Simulation summary

compound & space group & system & method & remark & result & measured \\
\hline
ordered Ga$_{0.8}$Al$_{0.2}$P$_{0.6}$Sb$_{0.4}$ & Cm & In$_{Ga}$ (site 2 of 4), 1 of 12 replaced & LDA & - & calculated largest spacing between adjacent energy levels near the Fermi level 0.386 eV; calculated electronic gap between occupied and empty levels 0.386 eV & - \\
half-Heusler HfRhAs & F-43m & neutral Rh interstitial, 24-atom cell & HSE06 & doubtful: the moment doesn't fit the electron count, so bands are partly filled on this k-mesh & calculated largest spacing between adjacent energy levels near the Fermi level 0.528 eV; calculated electronic gap between occupied and empty levels 0.000 eV; total magnetic moment per cell 1.25 μB; largest on-site spin moment 0.689 μB & - \\
ordered HfSe$_{1.5}$Te$_{0.5}$ & Cm & Cu$_{i}^{×}$, 36-site supercell & HSE06+D3(BJ) & - & calculated largest spacing between adjacent energy levels near the Fermi level 0.383 eV; calculated electronic gap between occupied and empty levels 0.000 eV & - \\
CdCN$_{2}$ & R-3m & Se$_{Cd}$, 1 of 8 replaced & HSE06 & - & calculated largest spacing between adjacent energy levels near the Fermi level 3.031 eV; calculated electronic gap between occupied and empty levels 3.031 eV & - \\
ordered CdSe$_{0.6}$Te$_{0.4}$ & I-4m2 & Ag$_{Cd}$ (site 3 of 3), 1 of 15 replaced & HSE06 & - & calculated largest spacing between adjacent energy levels near the Fermi level 1.057 eV; calculated electronic gap between occupied and empty levels 0.000 eV & CdSe0.6Te0.4 (hexagonal, P63mc): band gap = 1.55 eV (film, optical absorption) \\
magnesium lead sulfide Mg$_{2}$Pb$_{5}$S$_{7}$ & C2/m & V$_{S}^{×}$ (site 3 of 4), 42-site supercell & r2SCANh & - & calculated largest spacing between adjacent energy levels near the Fermi level 0.676 eV; calculated electronic gap between occupied and empty levels 0.676 eV & - \\
K-Au-Bi compound K$_{2}$AuBi & Cmcm & - & r2SCAN+D3(BJ) & - & calculated largest spacing between adjacent energy levels near the Fermi level 1.234 eV; calculated electronic gap between occupied and empty levels 1.234 eV & - \\
GeBi$_{4}$Te$_{7}$ & P-3m1 & Y$_{Bi}$ (site 2 of 2), 1 of 16 replaced & vdW-DF3-opt2 & - & calculated largest spacing between adjacent energy levels near the Fermi level 0.706 eV; calculated electronic gap between occupied and empty levels 0.706 eV & undoped GeBi4Te7 (layered, alternating Bi2Te3 quintuple and GeBi2Te4 septuple layers, PbBi4Te7 type, P-3m1): band gap = 0.17 eV (single crystal, 23 K, ARPES) \\
KLaSiS$_{4}$ & P2$_{1}$ & Sr$_{K}$, 1 of 4 replaced & PBEsol & - & calculated largest spacing between adjacent energy levels near the Fermi level 2.280 eV; calculated electronic gap between occupied and empty levels 0.000 eV & - \\
Al$_{4}$CN$_{2}$O & I-42m & Si$_{C}$, 1 of 5 replaced & HSE06 & - & calculated largest spacing between adjacent energy levels near the Fermi level 2.057 eV; calculated electronic gap between occupied and empty levels 2.057 eV & - \\
zirconium tungsten oxide ZrW$_{2}$O$_{8}$ & Pmn2$_{1}$ & Ta$_{Zr}$, 1 of 4 replaced & HLE16 & - & calculated largest spacing between adjacent energy levels near the Fermi level 3.023 eV; calculated electronic gap between occupied and empty levels 0.107 eV & undoped ZrW2O8 (P213): optical gap = 4.0 eV (at an unstated temperature) \\
yttrium fluoride YF$_{3}$ & P-3c1 & In$_{Y}$, 1 of 6 replaced & LDA & - & calculated largest spacing between adjacent energy levels near the Fermi level 4.663 eV; calculated electronic gap between occupied and empty levels 4.663 eV & - \\
Ba$_{2}$CN$_{2}$BrI & Cm & V$_{I}^{×}$, 28-site supercell & DD-r2SCANH & - & calculated largest spacing between adjacent energy levels near the Fermi level 3.405 eV; calculated electronic gap between occupied and empty levels 1.912 eV; total magnetic moment per cell 1 μB; largest on-site spin moment 0.017 μB & - \\
copper tin chloride Cu$_{2}$SnCl$_{6}$ & R3 & Pb$_{Cu}$ (site 2 of 2), 1 of 8 replaced & HSE06+D3(BJ) & - & calculated largest spacing between adjacent energy levels near the Fermi level 1.870 eV; total magnetic moment per cell 1 μB; largest on-site spin moment 0.309 μB & - \\
ReCl2Br2 & Immm & Se substituting for Cl, 1 in 12 & HSE06+D3(BJ) & doubtful & calculated largest spacing between adjacent energy levels near the Fermi level 0.782 eV & - \\
Li4Cl3Br & Pm-3m & Ag substituting for Li (next to 6 Cl), 1 in 16 & HSE06 & - & calculated largest spacing between adjacent energy levels near the Fermi level 5.791 eV; calculated electronic gap between occupied and empty levels 5.791 eV & - \\
AsO$_{2}$ & - & P$_{O}$ (site 1 of 3) in a sheet, 1 of 16 replaced & HSE06 & doubtful & calculated largest spacing between adjacent energy levels near the Fermi level 2.314 eV & - \\
SrAl2Te4 & Cccm & Se substituting for Te (site 2 of 2), 1 in 24 & HSE06 & - & calculated largest spacing between adjacent energy levels near the Fermi level 2.312 eV; calculated electronic gap between occupied and empty levels 2.312 eV & - \\
Zn$_{6}$S$_{5}$Se & Pm & V$_{S}^{×}$ (site 5 of 5), 24-site supercell & r2SCAN0 & - & calculated largest spacing between adjacent energy levels near the Fermi level 3.125 eV; calculated electronic gap between occupied and empty levels 3.125 eV & - \\
indium gallium aluminum phosphide InGa$_{3}$Al$_{2}$P$_{6}$ & C222 & Al$_{Ga}^{×}$ (site 1 of 2), 24-site supercell & Hartree-Fock & - & calculated largest spacing between adjacent energy levels near the Fermi level 7.669 eV; calculated electronic gap between occupied and empty levels 7.669 eV & - \\
beryllium cadmium zinc selenide Be$_{3}$Cd$_{2}$Zn$_{2}$Se$_{7}$ & Cm & - & HSE06 & - & calculated largest spacing between adjacent energy levels near the Fermi level 2.207 eV; calculated electronic gap between occupied and empty levels 2.207 eV & - \\
Cd$_{2}$HgS$_{2}$Te & I-4m2 & P$_{Te}$, 1 of 5 replaced & MS1 & - & calculated largest spacing between adjacent energy levels near the Fermi level 0.343 eV; calculated electronic gap between occupied and empty levels 0.000 eV & - \\
ordered Si$_{0.5}$Ge$_{0.5}$ & P6$_{3}$mc & - & PBEsol0 & - & calculated largest spacing between adjacent energy levels near the Fermi level 1.508 eV; calculated electronic gap between occupied and empty levels 1.508 eV & Si0.5Ge0.5 (alloy, amorphous): optical gap = 1.45 eV (film, hydrogenated a-Si,Ge:H, about 50 at.% Ge, glow discharge, Tauc plot) \\
InAl2BP4 & R3m & - & HSE06 & - & calculated largest spacing between adjacent energy levels near the Fermi level 0.898 eV; calculated electronic gap between occupied and empty levels 0.898 eV & - \\